Calculated properties

## ilmenite MgTiO₃
HSE06+D3 results
calculated E_gap: 5.4 eV
expt.: band gap 3.7 eV (geikielite)

## rhombohedral CuFeO₂
Boltzmann equation in the hybrid HSE06 results
remark: without scattering by spins
maximum-to-minimum directional phonon thermal conductivity ratio at 300 K from HSE06: 2.03
smallest principal value of the lattice thermal conductivity tensor at 300 K (HSE06): 17.87 W m-1 K-1
orientationally averaged κ_ph at T = 300 K from the BTE with HSE06 force constants: 24.00 W m-1 K-1
expt.: thermal conductivity 8.6 W/(m K) (301 K)

## alpha-Sr₂V₂O₇ in P-1
r2SCAN, of the electrons alone, at long wavelengths results
optical birefringence: 0.051
refraction index: 1.850

## Mo1 Ni8(100) slab in I4/mmm, no spin
DFT-PBEsol results
γ_surf: 2.8 J/m^2

## Mg5Ga2 in Ibam
DFT (r2SCAN) results
mean interband contribution to Im ε between 800 and 2500 nm: 36.7
volume-normalized absorption cross-section of a small spherical particle in water, averaged over λ = 700–1350 nm: 2.5 μm² per μm³
volume-normalized absorption cross-section of a small spherical particle in water, averaged over λ = 400–700 nm: 7.3 μm² per μm³

## In1 Li1 Mg1 in Cmcm
DFT (r2SCAN) results
ρ: 3.90 g/cm3
ΔE vs. competing phases: 38 meV atom⁻¹
cohesive energy of the solid: 2.13 eV per atom
DOS at the Fermi level: 0.33 per eV per atom

## In4 Li3 Y1 in Fmm2
DFT (r2SCAN) results
formation energy: -0.4 eV per atom

## Ge1 Ir1 Y1 in Pnma
DFT (r2SCAN) results
K_0: 145 GPa

## Cd2 Mg1 Se3(010) slab in Imm2
r2SCAN+rVV10 results
IP: 6.3 eV

## Al2 As1 P1 in P-4m2
DFT (r2SCAN) results
r2SCAN-BTE phonon thermal conductivity at 300 K, maximised over all directions: 69.47 W m-1 K-1

## Cu1 In1 S1 Te1 in I2₁2₁2₁
harmonic phonons in HSE06 (as a correction to r2SCAN's) results
HSE06-calculated single-axis √⟨u²⟩ of Te at T = 298 K: 0.1049 angstrom
HSE06 Te-projected mean phonon frequency: 117 cm^-1

## Ag3 Cl1 Se4 in R3m
DFT (r2SCAN) results
G: 6 GPa
tensile modulus: 17 GPa

## Sc4BS3 in Cmmm, (201) surface
DFT (r2SCAN) results
work function: 3.3 eV

## In2O(PO4) in P-1
r2SCAN+rVV10 results
ρ: 5.72 g/cm3
ΔE vs. competing phases: -22 meV atom⁻¹
cohesive energy of the solid: 5.04 eV per atom

## Ba2CaC6O6N6 in R-3
hybrid DFT (HSE06) results
calculated minimum direct band gap: 6.06 eV

## Na2AuSb in Cmcm, temperature: 600, bands: hse06, carriers: holes, doping: 19
strained cells' stresses (r2SCAN) results
P-wave modulus M as provided to AMSET: 48 GPa

## Th5Rh2 in C2/c, (31-1) surface
DFT (r2SCAN) results
γ_surf: 1.3 J/m^2

## Al3 Th1(20-21) slab in P6₃/mmc
DFT (r2SCAN) results
γ_surf: 1.3 J/m^2

## BaZn2Ge2 in I4/mmm
DFT (r2SCAN) results
mean atomic volume: 22 Å³ per atom

## Fe1 Ga1 Mn1 O4 in Imma
r2SCAN+U results
mean atomic volume: 11 Å³ per atom

## Ag2 Mg1 S1 Se3 Si1 in Cm
hybrid DFT (HSE06) results
calculated minimum direct band gap: 1.99 eV

## Ba2HfTiO6 in Fm-3m
Meep, on r2SCAN with the gap of HSE06 results
193 nm extinction ratio as a wire-grid polarizer: 9.8 dB
wire-grid polarizer transmittance at 193 nm: 55 %

## α-Si₃N₄, temperature: 300, grain: 1
DFT (r2SCAN) results
r2SCAN-BTE phonon thermal conductivity at 300 K, maximised over all directions: 183.31 W m-1 K-1
isotope-pure κ_ph at T = 300 K, averaged over directions (BTE, r2SCAN): 158.25 W m-1 K-1
Γ_4ph/Γ_total of heat-carrying phonons at 300 K (r2SCAN, BTE): 1.4 %
r2SCAN BTE mean free path Λ_50 at 50% thermal conductivity accumulation at 300 K: 665.1 nm
r2SCAN phonon thermal conductivity in the a direction at 300 K from Boltzmann transport theory: 139.74 W m-1 K-1
lattice thermal cond. κ_latt ∥ b (T = 300 K, r2SCAN, Boltzmann eq.): 139.74 W m-1 K-1
expt.: thermal conductivity 59 W/(m K) (300 K)

## Ca2Ge in Pnma
r2SCAN+rVV10 results
total magnetic moment per atom: 0.0 Bohr magnetons per atom